Ba2Ca2Cd2AsPBi2 (Cm) was studied in TM (remark: doubtful: it includes the strain energy of another functional's geometry), where its alloy formation enthalpy from the Cmc21 parent compounds BaCaCdAsBi and BaCaCdPBi equals 0.631 meV per atom.
The (11-20) surface plane of W2MoSiC4 (P3m1) (4.7 Å slab) was studied in r2SCAN, where its ⟨dNN⟩ equals 1.912 Å, its distance between the top and bottom atomic planes of the slab equals 3.626 Å and its shortest interatomic contact equals 1.791 Å.
The (010) surface plane of HfSnO4 (P2/c) (11.5 Å slab) was studied in r2SCAN, where its VBM depth below vacuum equals 7.36 eV.
The (010) surface plane of MgZn3O4 (P21/m) (4.5 Å slab) was studied in HSE06, where its VBM depth below vacuum equals 5.26 eV.
The (11-20) surface plane of LiRuO3 (R3c) (5.0 Å slab) was studied in r2SCAN (remark: doubtful: it includes the strain energy of another functional's geometry), where its E_surf equals 1.25 J/m2.
The (11-20) surface plane of RbLiSnCl6 (P312) (6.5 Å slab) was studied in HSE06, where its CBM depth below vacuum equals 3.98 eV.
Within optB88-vdW, neutral antisite Rh on the Mn sublattice (Rh_Mn) in MgMn2Rh3 (P4/mmm) (24-atom supercell) (remark: doubtful) is found to have a total magnetic moment per cell of 28.36 Bohr magnetons.
Within HSE06, the (110) surface plane of Zr5MoRh4 (P4/mmm) (4.7 Å slab) is found to have a work function Φ of 3.80 eV.
A sheet of MnV2S6 (C2/m) (1 layer) was studied in HSE06+D3(BJ) (remark: doubtful), where its max. atomic spin moment ms equals 3.221 Bohr magnetons.
A Mg substitutional on Ta (Mg_Ta) in C15 TaV2 (Fd-3m) (1 out of 8) was studied in PBEsol+DMFT, where its largest lasting magnetic moment of any d shell in the paramagnetic regime equals 0.259 Bohr magnetons and its max. d-shell μ_inst equals 1.901 Bohr magnetons.
Within r2SCAN, the (001) surface plane of MoCoGe (Pnma) (13.9 Å slab) is found to have a ⟨dNN⟩ of 2.390 Å, a distance between the top and bottom atomic planes of the slab of 12.95 Å and a shortest interatomic contact of 2.270 Å.
Within LDA, a neutral Al vacancy (site 6 of 6) in Al6PAs3Sb2 (P3m1) (48-atom cell, from the pure elements) (remark: doubtful: it includes the strain energy of another functional's geometry) is found to have a formation energy E_f of 2.14 eV.
A sheet of CdMn2Br6 (C2/m) (2 layers) was studied in rev-vdW-DF2, where its net magnetic moment μ equals 1.11 Bohr magnetons per atom.
Ag2In2STe2Se (C2) was studied in PET-OMat-S (machine-learned potential), where its polycrystalline transverse sound velocity equals 1.573 km s⁻¹ and its elastic Debye temperature θD equals 167.8 K.
Within r2SCAN+D3(BJ), a neutral Te-on-Hf antisite in HfTiSe3Te (P21/m) (24-atom cell, from the pure elements) is found to have a formation energy E_f of 4.67 eV.
Within MS1, the (110) surface plane of MoCu (P4/mmm) (9.1 Å slab) is found to have a work function Φ of 4.21 eV.
Within EAM (force field), FeCoPt4Ni3 (Cm) is found to have a bulk elastic modulus of 208 GPa.
Within r2SCAN+rVV10, Pt4S4Se3Te (P3m1) is found to have a cell length a of 3.674 Å and a cell length c of 20.97 Å.
Ti4VGa5 (P4/mmm) was studied in SevenNet-0 (machine-learned potential), where its single-crystal elastic constant C44 equals 59.66 GPa, its Poisson's ratio (Voigt–Reuss–Hill average) equals 0.392, its polycrystalline longitudinal sound velocity equals 5.269 km s⁻¹, its polycrystalline transverse sound velocity equals 2.225 km s⁻¹ and its elastic Debye temperature θD equals 301.5 K.
The (110) surface plane of Hf3GaN (Cmcm) (6.4 Å slab) was studied in r2SCAN, where its work function Φ equals 3.56 eV.
As measured, undoped BaCoSO (Cmcm) has a band gap of 1.3 eV (single crystal, 295 K, optical conductivity from reflectance). Within HSE06, Na substituting for Ba in BaCoSO (P21/m) (1 in 8) is found to have a calculated maximum bandgap in the neighbourhood of the Fermi energy of 2.021 eV, a calculated energy of the lowest unoccupied state relative to the highest occupied state of 2.021 eV, a total magnetic moment per cell of 1 Bohr magnetons and a max. atomic spin moment ms of 2.799 Bohr magnetons.
A sheet of RhSbSe4 (C2/m) (2L) was studied in HSE06+D3, where its VBM depth below vacuum equals 6.11 eV.
Within r2SCAN, the (0001) surface plane of RhPt4 (R-3m) (11.2 Å slab) is found to have a ⟨dNN⟩ of 2.721 Å, a distance between the top and bottom atomic planes of the slab of 8.972 Å and a shortest interatomic contact of 2.691 Å.
Within HSE06, the (11-20) surface plane of RbLi2AcBi2 (P-3m1) (4.9 Å slab) is found to have a VBM depth below vacuum of 3.48 eV.